DFT results

Crystal & Space group & lab value & Theory & Remark & Result \\
\hline
monoclinic InSb$_{2}$S$_{4}$Cl & C2/m, #12 & a = 19.877, b = 3.852, c = 11.484 Å (293 K, X-ray diffraction, on the paper's own axes) & revPBE & it relaxed far from the starting structure & length of lattice vector a 23.259 angstrom; lattice constant b 3.913 angstrom; c lattice constant 15.447 angstrom; unit cell parameter beta 129.50 deg \\
tetragonal HgIn$_{2}$Te$_{4}$ & I-42m, #121 & a = 6.186, c = 12.37 Å (defect stannite) & vdW-DF-cx & - & length of lattice vector a 6.212 angstrom; c lattice constant 12.501 angstrom \\
orthorhombic calcium chloride & Pnnm, #58 & a = 6.261, b = 6.429, c = 4.167 Å (298 K, X-ray powder diffraction, on the paper's own axes) & SCAN & - & length of lattice vector a 6.227 angstrom; lattice constant b 6.474 angstrom; c lattice constant 4.139 angstrom \\
hexagonal beryllium & P6$_{3}$/mmc, #194 & a = 2.28 Å (hcp) & r²SCAN & - & length of lattice vector a 2.265 angstrom; c lattice constant 3.565 angstrom \\
CeSn3 & Pm-3m & a = 4.721 Å (powder, 293 K, X-ray diffraction) & PBEsol & - & length of lattice vector a 4.642 angstrom \\
zircon-type europium orthovanadate & - & a = 7.21, c = 6.36 Å (powder XRD) & BLYP & - & length of lattice vector a 7.411 angstrom; c lattice constant 6.488 angstrom \\
CrB & Cmcm & a = 2.967, b = 7.868, c = 2.931 Å (Guinier-Hägg X-ray diffraction, on the paper's own axes) & r2SCAN0 & - & length of lattice vector a 3.337 angstrom; lattice constant b 7.972 angstrom; c lattice constant 2.951 angstrom \\
tetragonal pentatantalum trisilicide & - & a = 9.88, c = 5.06 Å (β, W5Si3 type) & vdW-DF2 & - & length of lattice vector a 6.653 angstrom; c lattice constant 12.132 angstrom \\
monoclinic zirconium triselenide & P2$_{1}$/m, #11 & a = 5.415, b = 3.753 Å (monoclinic quasi-1D ZrSe3, 300 K, powder XRD, on the paper's own axes) & HSEsol & - & length of lattice vector a 5.380 angstrom; lattice constant b 3.726 angstrom; c lattice constant 9.573 angstrom; unit cell parameter beta 97.58 deg \\
Heusler Pd$_{2}$TiSn & Fm-3m, #225 & a = 6.335 Å (cubic MnCu2Al-type full Heusler, 300 K, powder XRD) & MS2 & - & length of lattice vector a 6.410 angstrom \\
cubic LiCu$_{3}$TiS$_{4}$ & P-43m, #215 & a = 5.506 Å (single crystal, 293 K, single-crystal X-ray diffraction) & r²SCAN & - & length of lattice vector a 5.482 angstrom \\
L12 TiRh$_{3}$ & - & a = 3.822 Å (Cu3Au type) & r²SCAN & - & length of lattice vector a 3.821 angstrom \\
BaGa2Ge2O8 & P21/c & - & PBE0 & - & length of lattice vector a 8.794 angstrom; lattice constant b 9.968 angstrom; c lattice constant 9.423 angstrom; unit cell parameter beta 90.40 deg \\
orthorhombic strontium hydroxide & Pnma, #62 & - & r²SCAN & - & length of lattice vector a 9.832 angstrom; lattice constant b 3.909 angstrom; c lattice constant 6.042 angstrom \\
monoclinic Na$_{2}$ZnGe$_{2}$S$_{6}$ & Cc, #9 & - & OFR2 & - & length of lattice vector a 7.214 angstrom; lattice constant b 12.284 angstrom; c lattice constant 11.401 angstrom; unit cell parameter beta 100.19 deg \\
cubic perovskite rubidium calcium fluoride & - & a = 4.452 Å & vdW-DF-cx & - & length of lattice vector a 4.460 angstrom \\
beta-magnesium molybdate & C2/m, #12 & - & r²SCAN & - & length of lattice vector a 10.302 angstrom; lattice constant b 9.285 angstrom; c lattice constant 7.049 angstrom; unit cell parameter beta 107.15 deg \\
layered cesium antimony iodide & - & a = 8.435, c = 10.39 Å (diffraction) & revPBE & - & length of lattice vector a 8.993 angstrom; c lattice constant 11.246 angstrom \\
LaOs4Sb12 & Im-3 & a = 9.303 Å (X-ray diffraction) & vdW-DF3-opt2 & - & length of lattice vector a 9.380 angstrom \\
cyanospinel potassium tetracyanozincate & - & a = 12.54 Å (spinel) & revPBE+D3 & - & length of lattice vector a 12.678 angstrom \\
alpha-germanium selenide & Pnma, #62 & a = 10.82, b = 3.85, c = 4.4 Å (diffraction, on the paper's own axes) & r2SCAN+D4 & - & length of lattice vector a 11.009 angstrom; lattice constant b 3.790 angstrom; c lattice constant 4.593 angstrom \\
marokite (CaMn$_{2}$O$_{4}$) & - & a = 3.147, b = 9.953, c = 9.672 Å (20 K, diffraction, on the paper's own axes) & HSE06 & - & length of lattice vector a 3.173 angstrom; lattice constant b 9.990 angstrom; c lattice constant 9.657 angstrom \\
orthorhombic KGaSnSe$_{4}$ & I222, #23 & - & BEEF-vdW & - & length of lattice vector a 6.574 angstrom; lattice constant b 8.530 angstrom; c lattice constant 8.521 angstrom \\
tetragonal zircon BiVO4 & I41/amd & a = 7.303, c = 6.458 Å (dreyerite, zircon type) & revPBE+D3 & - & length of lattice vector a 7.323 angstrom; c lattice constant 6.472 angstrom \\